DFT results

| Crystal | Symmetry | Case | Method | V/N [Å³ per atom] | experimental value |
|---|---|---|---|---|---|
| K2WAgBr6 | Fm-3m | - | PBEsol | 29.5 | - |
| PtCu3Al6 | Pm, no. 6 | -2% uniaxial deformation along [001] | PBEsol | 14.8 | - |
| ZrC | P63/mmc, no. 194 | - | PET-OMat-S (machine-learned potential) | 15.4 | ZrC (Fm-3m): volume 12.98 Å³/atom (298 K, diffraction) |
| Cd5STe4 | R3m, no. 160 | +0.8% uniaxial deformation along [11-20] | Stillinger-Weber (force field) | 32.1 | - |